First-principles data

crystal & space group & case & functional & result & expt. \\
\hline
alpha-cristobalite beryllium fluoride & - & (001)-oriented surface, 6.6 Å film & LDA & calculated minimum vertical band gap 6.829 eV & - \\
BaI4 (barium iodide) & P-1, no. 2 & (100)-oriented surface, 23.0 Å film & HISS & calculated minimum vertical band gap 2.491 eV & - \\
Hf2Sn2PtSe10 (hafnium tin platinum selenide) & Cm, no. 8 & 2D sheet, 2 layers & HSE06 & calculated minimum vertical band gap 1.700 eV & - \\
AuGaS2 (gold gallium sulfide) & Cc, no. 9 & (010)-oriented surface, 12.6 Å film & HSE06 & calculated minimum vertical band gap 2.685 eV & - \\
RbK2Cl3 & Immm & (010) surface, 9.5 Å film & PBE0@PBE & calculated minimum vertical band gap 6.839 eV & - \\
Al4 As4 Ga1 P1 & Imm2, no. 44 & - & HSE06 & calculated minimum vertical band gap 2.186 eV & - \\
Ga2Al3N5 (gallium aluminum nitride) & C2/m, no. 12 & (010)-oriented surface, 8.2 Å film & HSEsol & calculated minimum vertical band gap 3.387 eV & Ga2Al3N5 (alloy, P63mc): band gap = 5.0 eV (film, 10 K, band-edge photoluminescence peak) \\
InP & - & (110) film, about 10 Å thick & LDA & calculated minimum vertical band gap 1.000 eV & - \\
Mg1 S1 Se2 Zn2 & I-4m2, no. 119 & - & LDA & calculated minimum vertical band gap 1.642 eV & - \\
PdRhSe3 (palladium rhodium selenide) & R-3, no. 148 & (10-10)-oriented surface, 3.7 Å film & HSE06 & calculated minimum vertical band gap 0.545 eV & - \\
GaInAs2 & Pmc21 & (110) surface, 3.6 Å film & sX-LDA & calculated minimum vertical band gap 2.031 eV & Ga0.5In0.5As (alloy, F-43m): band gap = 0.72 eV (polycrystal, 300 K, direct, n = 5e16 to 2.5e18 cm-3, photoconductivity) \\
Y3CuO6 (yttrium copper oxide) & P-1, no. 2 & (110)-oriented surface, 11.5 Å film & HSE06 & calculated minimum vertical band gap 2.274 eV & - \\
In1 S1 Sb1 & C2/m, no. 12 & 2D sheet, 4 layers & HSE06+D3 & calculated minimum vertical band gap 1.995 eV; hole effective mass (harmonic mean over directions) 3.558 m₀ & - \\
K2CuCoH6 (potassium copper cobalt hydride) & - & (11-20)-oriented film, about 11 Å thick (on the ordered crystal's own axes), with Cl for the outermost H & HSE06 & calculated minimum vertical band gap 1.861 eV & - \\
Pb2 Se1 Sn2 Te3 & R-3m, no. 166 & - & HSE06 & calculated minimum vertical band gap 0.424 eV & - \\
LiBaGaP2 (lithium barium gallium phosphide) & C2/m, no. 12 & (100)-oriented surface, 21.6 Å film & PBEsol & calculated minimum vertical band gap 0.438 eV & - \\
Rb2MgFeH6 (rubidium magnesium iron hydride) & P-3m1, no. 164 & (11-20)-oriented surface, 11.9 Å film & LAK & calculated minimum vertical band gap 1.137 eV & - \\
Cd1 Hg1 S1 Se1 & P3m1, no. 156 & (11-20)-oriented surface, 4.2 Å film & HSE06 & calculated minimum vertical band gap 2.627 eV & - \\
CaZnP (calcium zinc phosphide) & C2/m, no. 12 & (001)-oriented surface, 12.5 Å film & HSE06 & calculated minimum vertical band gap 1.476 eV & - \\
gallium tantalate & Pna2_1, no. 33 & (010)-oriented surface, 13.9 Å film & EV93 & calculated minimum vertical band gap 3.645 eV & - \\
InGa2P3 (indium gallium phosphide) & C2/m, no. 12 & (100)-oriented surface, 11.9 Å film & HSE06 & calculated minimum vertical band gap 1.277 eV & - \\
MgZn2S3 (magnesium zinc sulfide) & Imm2, no. 44 & (010)-oriented surface, 5.8 Å film & OFR2 & calculated minimum vertical band gap 2.871 eV & - \\
Ag2 Ge1 Te3 & Cmc2_1, no. 36 & (010)-oriented surface, 11.4 Å film & HSE06 & calculated minimum vertical band gap 1.198 eV & - \\
SnGeSSe3 & P21/m & sheet, 1 layer & LDA & calculated minimum vertical band gap 0.323 eV & - \\
Ge1 La2 S5 & Pbam, no. 55 & (100)-oriented surface, 3.9 Å film & HSE06 & calculated minimum vertical band gap 1.683 eV & - \\
Cu2SiTe3 & Cc & (010) surface, 12.5 Å film & HSE06 & calculated minimum vertical band gap 0.881 eV & - \\
Al5 As2 Sb3 & Cm, no. 8 & (010)-oriented surface, 8.4 Å film & HSE06 & calculated minimum vertical band gap 1.738 eV & - \\
Cd3 S3 Te2 Zn2 & Cm, no. 8 & (010)-oriented surface, 6.3 Å film & HSE06 & calculated minimum vertical band gap 2.663 eV & - \\
SbBO3 & P-1 & sheet, 4 layers & r2SCAN+D3(BJ) & calculated minimum vertical band gap 3.921 eV & - \\
BaSn2Te3 (barium tin telluride) & P-3m1, no. 164 & - & HSE06 & calculated minimum vertical band gap 1.071 eV; hole effective mass (harmonic mean over directions) 0.181 m₀ & - \\
rhombohedral KO3I & - & (11-20)-oriented surface, 12.3 Å film & PBEsol+D3(BJ) & calculated minimum vertical band gap 2.925 eV & bulk KO3I (P1): optical gap = 4.02 eV (single crystal, 298 K, optical absorption edge) \\
FrKI2 (francium potassium iodide) & R-3m, no. 166 & (11-20)-oriented surface, 13.0 Å film & HISS & calculated minimum vertical band gap 4.522 eV & - \\